Simulation summary

Calculations on CaMo2O4 (Cmcm) with r2SCAN yield an a-axis lattice constant of 3.302 Å, a lattice constant b of 9.436 Å, a length of lattice vector c of 10.14 Å, a mass density of 6.219 g/cc, an average nearest-neighbor distance of 2.098 Å and a mean Ca–neighbor distance (6 nearest neighbors) of 2.421 Å.

With r2SCAN, we obtain for Mg2STe (No. 160) an a-axis lattice constant of 4.275 Å, a length of lattice vector c of 42.27 Å, a mass density of 3.102 g/cc, an average nearest-neighbor distance of 2.562 Å, a minimum distance from Te to its nearest neighbors of 2.717 Å and a largest Te–ligand distance in the first coordination shell of 2.788 Å.

With r2SCAN, we obtain for ZrMoSi (Fmmm) an a-axis lattice constant of 5.154 Å, a lattice constant b of 8.393 Å, a length of lattice vector c of 9.076 Å, a mass density of 7.284 g/cc and an average nearest-neighbor distance of 2.618 Å.

With r2SCAN+D3(BJ), we obtain for rhombohedral MoS2 an a-axis lattice constant of 3.171 Å, a length of lattice vector c of 18.40 Å, a mass density of 4.976 g/cc, an average nearest-neighbor distance of 2.400 Å, a minimum distance from Mo to its nearest neighbors of 2.400 Å and a largest Mo–ligand distance in the first coordination shell of 2.401 Å. As measured, MoS2 (R3m) has a = 3.16, c = 18.45 Å (rhombohedral) and a density of 5.0098 g/cm³ (3R, single crystal).

Calculations on Al6P5As (P3m1) (at 0.5 GPa) with r2SCAN yield an a-axis lattice constant of 3.886 Å, a length of lattice vector c of 19.04 Å, a mass density of 2.612 g/cc, an average nearest-neighbor distance of 2.370 Å, a minimum distance from As to its nearest neighbors of 2.410 Å and a largest As–ligand distance in the first coordination shell of 2.446 Å.

Calculations on AlZnLa (No. 74) with r2SCAN yield an a-axis lattice constant of 5.630 Å, a lattice constant b of 5.726 Å, a length of lattice vector c of 8.025 Å, a mass density of 5.938 g/cc and an average nearest-neighbor distance of 2.979 Å.

Calculations on Zn2Zr7HfMg2 (No. 107) (uniaxial strain ε = +2% along [001]) with r2SCAN yield an a-axis lattice constant of 4.516 Å, a length of lattice vector c of 25.69 Å, a mass density of 6.315 g/cc, an average nearest-neighbor distance of 3.023 Å, a minimum distance from Hf to its nearest neighbors of 2.896 Å and a largest Hf–ligand distance in the first coordination shell of 3.194 Å.

With r2SCAN, we obtain for monoclinic NiP2 (ε_biax = +3% in the (010) plane) an a-axis lattice constant of 6.654 Å, a lattice constant b of 5.509 Å, a length of lattice vector c of 5.759 Å, a mass density of 4.347 g/cc, an average nearest-neighbor distance of 2.202 Å and a minimum distance from P to its nearest neighbors of 2.202 Å. When NiP2 (C2/c) is measured, a = 6.374, b = 5.616, c = 5.629 Å (single crystal, 100 K, single-crystal X-ray diffraction, on the paper's own axes). When unstrained NiP2 (C2/c) is measured, the density is 4.62 g/cm³.

Calculations on SnGe4 (No. 160) (at a pressure of 6 GPa) with r2SCAN yield an a-axis lattice constant of 4.035 Å, a length of lattice vector c of 49.56 Å, a mass density of 5.833 g/cc, an average nearest-neighbor distance of 2.442 Å, a minimum distance from Ge to its nearest neighbors of 2.392 Å and a largest Ge–ligand distance in the first coordination shell of 2.581 Å.

With r2SCAN, we obtain for Zn3MgO4 (No. 65) (uniaxial strain ε = -3.6% along [100]) an a-axis lattice constant of 5.803 Å, a lattice constant b of 8.670 Å, a length of lattice vector c of 3.027 Å, a mass density of 6.203 g/cc, an average nearest-neighbor distance of 2.094 Å and a minimum distance from O to its nearest neighbors of 2.086 Å.

Calculations on ZrSnS2Te2 (P3m1) with rVV10 yield an a-axis lattice constant of 3.913 Å, a length of lattice vector c of 12.68 Å, a mass density of 5.227 g/cc, an average nearest-neighbor distance of 2.744 Å, a minimum distance from Sn to its nearest neighbors of 2.682 Å and a largest Sn–ligand distance in the first coordination shell of 2.975 Å.

Calculations on AlCuNiZr (No. 216) with r2SCAN yield an a-axis lattice constant of 6.139 Å, a mass density of 6.902 g/cc, an average nearest-neighbor distance of 2.658 Å and a shortest interatomic distance involving Ni of 2.658 Å.